Calculated properties

Ga2InAu2 (#194), (0001) facet, 13.2 Å film / PBE / calculated band gap: 0.00 eV
HgPb2SnSeTe3 (#6) / mBJ / calculated band gap: 0.00 eV
SnGeSiN4, slab cut parallel to the (100) plane, about 14 Å thick (on the ordered crystal's own axes) / HSE06 (remark: doubtful: the gap is so narrow that the bands may be crossed or inverted) / calculated band gap: 0.11 eV
GaIn3Te2Se2 (#8), two-dimensional crystal, 2 layers / PBE+D3(BJ) / calculated band gap: 0.76 eV
SnSi3 (#160), (11-20) facet, 8.1 Å film, hydrogen-capped / HSEsol / calculated band gap: 1.72 eV
Pt8Ti (#139), (001) facet, 7.9 Å film / PBE / calculated band gap: 0.00 eV
WNbSi4 (#65), (010) facet, 8.0 Å film / r2SCAN+rVV10 / calculated band gap: 0.00 eV
MgHg2S2Se (P3m1), (11-20) surface, 8.4 Å film / HSE06 / calculated band gap: 2.12 eV
Al3YP4 (#8) / vdW-DF-C09 / calculated band gap: 1.50 eV
SbSeI (Pnma) / PBEsol0 (remark: doubtful: the step to a band edge, which was taken from another method's bands, may not hold here) / calculated band gap: 2.27 eV [experiment: band gap 1.71 eV]
Sn2GeSi (R3m), (11-20) surface, 6.4 Å film, hydrogen-capped / HSE06 / calculated band gap: 1.93 eV
AgNa5Li2O4 (#12) / PBEsol / calculated band gap: 1.04 eV
α-Ga2O3 (R-3c), (0001) surface, 9.1 Å film / PBE+D3(BJ) / calculated band gap: 2.61 eV [experiment: bulk Ga2O3 (α, corundum, R-3c): band gap 5.1 eV]
silicon-I, (111) facet, 12.6 Å film, hydrogen-capped / HSEsol / calculated band gap: 1.55 eV [experiment: bulk Si (diamond structure, Fd-3m): band gap 1.1 eV (0 K)]
PtSn2S2Se4 (#8) / PBE0@PBE / calculated band gap: 1.28 eV
Nb2CS2 (#166) / r2SCAN / calculated band gap: 0.00 eV [experiment: Nb2CS2 (MXene): band gap 0 eV (a metal, no gap)]
WZ indium phosphide / r2SCAN / calculated band gap: 1.10 eV [experiment: InP (P63mc): band gap 1.42 eV (nanostructure, 300 K, photoluminescence)]
Sn2SeS3 (P-3m1) / HSE06 / calculated band gap: 1.98 eV
GeSe2 (Fdd2) / HSE06@PBE / calculated band gap: 2.38 eV [experiment: GeSe2 (amorphous): optical gap 2.18 eV (298 K, Tauc gap)]
SnMg8Si2Ge (#139) / HSE06 / calculated band gap: 0.39 eV
magnesium silicon nitride (#156), (11-20) facet, 6.2 Å film / HSE06@PBE / calculated band gap: 3.18 eV [experiment: bulk MgSiN2 (Pna21): band gap 5.6 eV (X-ray emission and absorption)]
Al5PAs4 (Imm2), (100) surface, 8.0 Å film / RPBE / calculated band gap: 1.30 eV
Sn2TiZrSe8 (#10) / LDA (VWN) / calculated band gap: 0.00 eV
Ge3Si (R3m), (11-20) surface, 7.9 Å film, hydrogen-capped / PBEsol+D3(BJ)-ATM / calculated band gap: 1.11 eV
alpha-molybdenum diboride, (10-11) facet, 4.1 Å film / LDA / calculated band gap: 0.00 eV [experiment: bulk MoB2 (hexagonal, P6/mmm): band gap 0 eV (metallic, no gap)]
B1 hafnium carbide, (001) facet, 11.6 Å film / RPBE / calculated band gap: 0.00 eV
Li2MgCd (Fm-3m), (110) surface, 7.1 Å film / PBE / calculated band gap: 0.00 eV
Nb2Y3La3O14 (#5) / PBE0@PBE / calculated band gap: 5.53 eV
strontium iodide (#62), (001) facet, 12.8 Å film / PBE0@PBE / calculated band gap: 5.05 eV
SnZrSe2S2, two-dimensional crystal / HSE06 / calculated band gap: 0.00 eV
CdSnO3 (Pnma), (001) surface, 5.5 Å film / PBEsol / calculated band gap: 0.97 eV [experiment: bulk CdSnO3 (Pnma): band gap 3.0 eV (powder)]
MnP-type PdGe (Pnma) / optB86b-vdW / calculated band gap: 0.00 eV